First-principles data

formula	symmetry	system	experiment	method	remark	result
Mg5B3O9F	Cm	-	-	PBEsol	-	cell volume per atom 9.7 Å³ per atom
MnPt7	Cmmm	+0.75% biaxial strain in the (001) plane	-	mBEEF	-	magnetization M 0.59 μB/atom
FeCoPt5	R3m	+1.5% uniaxial strain along [0001]	-	PBEsol	-	calculated E_gap 0.00 eV
Fe2CoNiB4	Amm2	-1% biaxial strain in the (010) plane	-	PBEsol	-	electronic density of states near the Fermi level (within about 0.2 eV) 0.367 states/eV per atom; spin polarization P close to the Fermi level -13.17 %; maximum atom-resolved spin moment 0.750 μ_B; strain-induced change in total energy 2.376 meV/atom; average in-plane stress (tensile positive) -5.064 GPa
SiNH6F	R3m	at 1 GPa	-	HSE06+D3	-	onset energy of strong light absorption (abs. coeff. 10/μm) 8.079 eV; reflectance at 589 nm 4.122 %; n(589 nm) 1.510; k at 589 nm 0.000; n(193 nm) 1.689; k at 193 nm 0.000
C2P2O6Te2	C2/c	at 6 GPa	-	HSE06+D3(BJ)	-	calculated E_gap 0.00 eV
U2NiCdSn2	P-6m2	-	-	PET-OMat-S (machine-learned potential)	-	formation energy -0.03 eV atom⁻¹
UAuCu4	F-43m	-	-	LDA	not the ground state	electronic density of states near the Fermi level (within about 0.2 eV) 1.956 states/eV per atom; spin polarization P close to the Fermi level 85.89 %
BeCu2F4	I-42m	-	-	SCAN	-	electron effective mass m* 0.69 mₑ
beta-Co2P2O7	-	spins parallel	-	N12-SX	-	magnetization M 0.55 μB/atom
LuSc3O6	R-3	-	-	r2SCAN	-	cell volume per atom 13.0 Å³ per atom
Cd3Ag2Zn2P4	P-3m1	-	-	PET-OMat-S (machine-learned potential)	-	cell volume per atom 19.8 Å³ per atom
C20H14S2	P2_1/c	at 3 GPa	-	rVV10	-	calculated E_gap 0.76 eV
PbMn2Cl6	P-31m	-	-	LDA	-	hole effective mass m_h* harmonically averaged over directions 1.158 mₑ; maximum atom-resolved spin moment 4.255 μ_B; magnetocrystalline anisotropy K per atom (K > 0 for an easy axis) -0.049 meV/atom; K_u -0.316 MJ/m³; μ_orb of the most magnetic element 0.009 μ_B
Kr	Fm-3m	at 1.5 GPa	Kr (fcc, Fm-3m) at ambient pressure: a = 5.81 Å (solidified gas); Kr (solid, Fm-3m) at ambient pressure: density 2.79 g/cm³	HSE06+D3	-	lattice parameter a 5.426 Å; density 3.485 g/cm3; mean nearest-neighbor separation 3.836 Å; minimum first-shell distance around Kr 3.836 Å; longest Kr–X distance (X = first-shell neighbor) 3.836 Å; volume change -26.82 %
PtIr3Ge2	P-6m2	-	-	PBEsol+SOC	-	electronic density of states near the Fermi level (within about 0.2 eV) 0.449 states/eV per atom
ordered Ta0.3Nb0.7	C2/m	+1% biaxial strain in the (010) plane, other dimensions held	-	PBEsol	-	calculated E_gap 0.00 eV
Co2PdNi9	P4/mmm	-	-	PBEsol	-	lattice parameter a 3.513 Å; c-axis length 10.49 Å; density 9.654 g/cm3; mean nearest-neighbor separation 2.437 Å
PbRuO3	P2_1/m	-	-	HSE06+D3	-	electron effective mass m* 1.40 mₑ
WMo2S2Se2Te2	P3m1	P3m1 order with 8% unlike pairs	-	GAM	doubtful: it includes the strain energy of another functional's geometry	formation energy -0.16 eV atom⁻¹
Fe2Rh3Pt2Ni	Amm2	-	-	PET-OMat-S (machine-learned potential)	-	lowest optical-branch frequency at the BZ center (negative for an imaginary mode) 88.47 1/cm
Sc8Si	I4/mmm	-	-	PBEsol	-	K_0 64 GPa
Fe2CuAlC	P4/mmm	-	-	LDA	-	formation energy -0.10 eV atom⁻¹
USbSe	P4/nmm	-	volume 25.20 Å³/atom (diffraction)	PBEsol	-	cell volume per atom 23.6 Å³ per atom